Calculated properties

Task: estimate the MACE-MPA-0 (machine-learned potential) result for cuprite (red copper oxide).
Answer: speed of sound (longitudinal, polycrystalline) 4.589 km s⁻¹, polycrystalline transverse sound velocity 1.196 km s⁻¹ and Debye characteristic temperature from elastic data 172.1 K
As measured, it has a longitudinal speed of sound of 4.5 km/s (single crystal) and a Debye temperature of 181 K (from elastic constants).

Q: What does PET-OMAD-S (machine-learned potential) give for galena (lead monosulfide) [Fm-3m]?
A: The speed of sound (longitudinal, polycrystalline) is 3.354 km s⁻¹, the polycrystalline transverse sound velocity is 1.808 km s⁻¹ and the Debye characteristic temperature from elastic data is 203.5 K.
Experimentally, it has a longitudinal speed of sound of 3.649 km/s (295 K, Voigt-Reuss-Hill average of measured elastic constants), a transverse speed of sound of 1910 m/s (NaCl type) and a Debye temperature of 227 K (cubic, single crystal).

Task: estimate the PET-OMAD-S (machine-learned potential) result for fluorite-type copper dialuminide.
Answer: speed of sound (longitudinal, polycrystalline) 6.406 km s⁻¹, polycrystalline transverse sound velocity 3.592 km s⁻¹ and Debye characteristic temperature from elastic data 475.6 K
When CuAl2 (I4/mcm) is measured, the Debye temperature is 402 K (single crystal, from elastic constants, pulse-echo-overlap elastic constants at 4.2 K).

Task: estimate the PET-MAD-S 1.6 (machine-learned potential) result for Bi3La4Sb [Pm-3m].
Answer: speed of sound (longitudinal, polycrystalline) 3.133 km s⁻¹, polycrystalline transverse sound velocity 1.813 km s⁻¹ and Debye characteristic temperature from elastic data 180.8 K

Q: What does MACE-MPA-0 (machine-learned potential) give for L12 Co3Nb?
A: The speed of sound (longitudinal, polycrystalline) is 6.411 km s⁻¹, the polycrystalline transverse sound velocity is 3.414 km s⁻¹ and the Debye characteristic temperature from elastic data is 493.8 K.

Task: estimate the r2SCAN result for NaCl-type stannous sulfide.
Answer: speed of sound (longitudinal, polycrystalline) 4.501 km s⁻¹, polycrystalline transverse sound velocity 2.560 km s⁻¹ and Debye characteristic temperature from elastic data 291.6 K
Experiment gives SnS (Pnma) a longitudinal speed of sound of 3715 m/s (ultrasonic pulse echo), a transverse speed of sound of 1701 m/s (ultrasonic pulse echo) and a Debye temperature of 198 K (from elastic constants, ultrasonic pulse echo).

Task: estimate the MACE-MPA-0 (machine-learned potential) result for O6PbSr2Zr [Fm-3m].
Answer: speed of sound (longitudinal, polycrystalline) 6.031 km s⁻¹, polycrystalline transverse sound velocity 3.254 km s⁻¹ and Debye characteristic temperature from elastic data 436.6 K

Q: What does SevenNet-0+D3(BJ) (machine-learned potential) give for spinel cadmium aluminum oxide?
A: The speed of sound (longitudinal, polycrystalline) is 7.063 km s⁻¹, the polycrystalline transverse sound velocity is 3.262 km s⁻¹ and the Debye characteristic temperature from elastic data is 497.4 K.

Task: estimate the revPBE result for inverse perovskite Ba3OPb [Pm-3m] (remark: doubtful).
Answer: speed of sound (longitudinal, polycrystalline) 3.226 km s⁻¹, polycrystalline transverse sound velocity 1.964 km s⁻¹ and Debye characteristic temperature from elastic data 197.7 K

Task: estimate the PET-OMAD-S (machine-learned potential) result for Hf3InN4 [Pm-3m].
Answer: speed of sound (longitudinal, polycrystalline) 5.677 km s⁻¹, polycrystalline transverse sound velocity 3.220 km s⁻¹ and Debye characteristic temperature from elastic data 468.6 K

Task: estimate the SevenNet-0 (machine-learned potential) result for mercuric phosphide [Pn-3m].
Answer: speed of sound (longitudinal, polycrystalline) 2.555 km s⁻¹, polycrystalline transverse sound velocity 0.548 km s⁻¹ and Debye characteristic temperature from elastic data 62.35 K

Q: What does PET-OMat-S (machine-learned potential) give for Ba2HgO6Te [Fm-3m]?
A: The speed of sound (longitudinal, polycrystalline) is 4.460 km s⁻¹, the polycrystalline transverse sound velocity is 2.109 km s⁻¹ and the Debye characteristic temperature from elastic data is 281.7 K.

Q: What does SevenNet-0 (machine-learned potential) give for C4Ti3V [Pm-3m]?
A: The speed of sound (longitudinal, polycrystalline) is 10.06 km s⁻¹, the polycrystalline transverse sound velocity is 5.430 km s⁻¹ and the Debye characteristic temperature from elastic data is 840.7 K.

Task: estimate the MACE-MPA-0 (machine-learned potential) result for ordered Cd0.5Zn0.5Sc2O4 [F-43m].
Answer: speed of sound (longitudinal, polycrystalline) 7.005 km s⁻¹, polycrystalline transverse sound velocity 3.587 km s⁻¹ and Debye characteristic temperature from elastic data 511.8 K

Task: estimate the PBE result for N2NbTi [Fd-3m].
Answer: speed of sound (longitudinal, polycrystalline) 8.527 km s⁻¹, polycrystalline transverse sound velocity 4.751 km s⁻¹ and Debye characteristic temperature from elastic data 726.4 K

Task: estimate the PET-OMat-S (machine-learned potential) result for skutterudite iridium triphosphide.
Answer: speed of sound (longitudinal, polycrystalline) 6.625 km s⁻¹, polycrystalline transverse sound velocity 3.889 km s⁻¹ and Debye characteristic temperature from elastic data 504.6 K

Q: What does CHGNet 0.3.0 (machine-learned potential) give for epsilon-iron monosilicide [P213]?
A: The speed of sound (longitudinal, polycrystalline) is 4.655 km s⁻¹, the polycrystalline transverse sound velocity is 2.169 km s⁻¹ and the Debye characteristic temperature from elastic data is 327.5 K.
When it is measured, the Debye temperature is 680 K (single crystal, from elastic constants, from measured low-temperature elastic constants).

Task: estimate the MACE-MPA-0 (machine-learned potential) result for HfTa3C4 [Pm-3m].
Answer: speed of sound (longitudinal, polycrystalline) 6.879 km s⁻¹, polycrystalline transverse sound velocity 4.055 km s⁻¹ and Debye characteristic temperature from elastic data 593.5 K

Task: estimate the MACE-MPA-0 (machine-learned potential) result for ordered Ba0.5Sr0.5PbO3 [Fm-3m] (lattice parameters set to BaSrTi2O6 values).
Answer: speed of sound (longitudinal, polycrystalline) 6.825 km s⁻¹, polycrystalline transverse sound velocity 3.307 km s⁻¹ and Debye characteristic temperature from elastic data 474.3 K

Q: What does LDA give for rock-salt LaN [Fm-3m]?
A: The speed of sound (longitudinal, polycrystalline) is 5.808 km s⁻¹, the polycrystalline transverse sound velocity is 3.279 km s⁻¹ and the Debye characteristic temperature from elastic data is 414.4 K.
Experimentally, LaN (Fm-3m) has a Debye temperature of 300 K (B1, calorimetric, computed per mole of metal atoms only, low-temperature specific heat).

Q: What does PET-OMat-S (machine-learned potential) give for Ba2LaNbO6 [Fm-3m]?
A: The speed of sound (longitudinal, polycrystalline) is 5.489 km s⁻¹, the polycrystalline transverse sound velocity is 2.716 km s⁻¹ and the Debye characteristic temperature from elastic data is 353.6 K.

Task: estimate the PBEsol result for ordered Sn0.125Si0.875 [P-43m] (lattice parameters set to Si7Ge values).
Answer: speed of sound (longitudinal, polycrystalline) 7.386 km s⁻¹, polycrystalline transverse sound velocity 3.990 km s⁻¹ and Debye characteristic temperature from elastic data 485.6 K

Task: estimate the PET-MAD-S 1.6 (machine-learned potential) result for antifluorite diberyllium carbide.
Answer: speed of sound (longitudinal, polycrystalline) 13.86 km s⁻¹, polycrystalline transverse sound velocity 9.488 km s⁻¹ and Debye characteristic temperature from elastic data 1628 K

Task: estimate the MACE-MPA-0 (machine-learned potential) result for PdCd3 [Pm-3m] (on the lattice of PdAu3).
Answer: speed of sound (longitudinal, polycrystalline) 4.107 km s⁻¹, polycrystalline transverse sound velocity 1.851 km s⁻¹ and Debye characteristic temperature from elastic data 240.1 K

Task: estimate the PBEsol+D3(BJ) result for gamma-copper monobromide [F-43m] (remark: doubtful).
Answer: speed of sound (longitudinal, polycrystalline) 3.779 km s⁻¹, polycrystalline transverse sound velocity 1.372 km s⁻¹ and Debye characteristic temperature from elastic data 168.2 K
Measurements on CuBr (F-43m) find a longitudinal speed of sound of 3.33 km/s (single crystal, low temperature, resonant Brillouin scattering) and a Debye temperature of 161 K (single crystal, calorimetric, adiabatic calorimetry from 5 K).

Q: What does CHGNet 0.3.0 (machine-learned potential) give for magnesiochromite (magnesium chromite) (lattice parameters set to MgTi2O4 values)?
A: The speed of sound (longitudinal, polycrystalline) is 6.787 km s⁻¹, the polycrystalline transverse sound velocity is 3.305 km s⁻¹ and the Debye characteristic temperature from elastic data is 496.3 K.

Q: What does PET-MAD-S 1.6 (machine-learned potential) give for gallium(III) antimonide [F-43m] (lattice parameters set to InSb values)?
A: The speed of sound (longitudinal, polycrystalline) is 3.568 km s⁻¹, the polycrystalline transverse sound velocity is 2.359 km s⁻¹ and the Debye characteristic temperature from elastic data is 235.1 K.
When unstrained GaSb (cubic, F-43m) is measured, the Debye temperature is 269 K (300 K).

Task: estimate the CHGNet 0.3.0 (machine-learned potential) result for Co2Hf [Fd-3m].
Answer: speed of sound (longitudinal, polycrystalline) 4.191 km s⁻¹, polycrystalline transverse sound velocity 1.662 km s⁻¹ and Debye characteristic temperature from elastic data 235.5 K
When it is measured, the Debye temperature is 368 K (from elastic constants).

Q: What does MACE-MPA-0 (machine-learned potential) give for Rh2Sb [Fm-3m]?
A: The speed of sound (longitudinal, polycrystalline) is 4.615 km s⁻¹, the polycrystalline transverse sound velocity is 2.206 km s⁻¹ and the Debye characteristic temperature from elastic data is 280.7 K.

Task: estimate the PET-OMat-S+D3(BJ) (machine-learned potential) result for hafnium oxysulfide [P213].
Answer: speed of sound (longitudinal, polycrystalline) 5.180 km s⁻¹, polycrystalline transverse sound velocity 2.637 km s⁻¹ and Debye characteristic temperature from elastic data 356.6 K

Task: estimate the PET-OMat-S (machine-learned potential) result for vanadium(IV) carbide [Fm-3m] (lattice parameters set to TaC values).
Answer: speed of sound (longitudinal, polycrystalline) 7.026 km s⁻¹, polycrystalline transverse sound velocity 4.285 km s⁻¹ and Debye characteristic temperature from elastic data 629.4 K

Q: What does PET-OMat-S (machine-learned potential) give for elpasolite cesium sodium yttrium fluoride?
A: The speed of sound (longitudinal, polycrystalline) is 3.552 km s⁻¹, the polycrystalline transverse sound velocity is 1.982 km s⁻¹ and the Debye characteristic temperature from elastic data is 244.5 K.